{"formula": "monoclinic Ta3TeI6Br", "sg": "Cm", "xc": "HSE06+D3", "cell volume per atom [Å³/atom]": 29.2}
{"formula": "monoclinic Ag2CdSiTeSe3", "sg": "Cm", "case": "interstitial nickel", "xc": "r2SCAN+rVV10, against HSE06's band edges", "donor ionisation energy (EC − ED) [eV]": 0.88, "distance of the deepest charge transition level from the closer band edge [eV]": 0.33}
{"formula": "Ca3Ga2Si3O12", "sg": "Ia-3d", "xc": "DFT-HSE06", "calculated Eg (direct) [eV]": 6.44}
{"formula": "LiCoPO4", "sg": "Pnma", "measured": "Young's modulus = 106 GPa (polycrystal, 98% dense, nanoindentation)", "xc": "r2SCAN+U", "modulus of rigidity (G) [GPa]": 55, "E [GPa]": 140}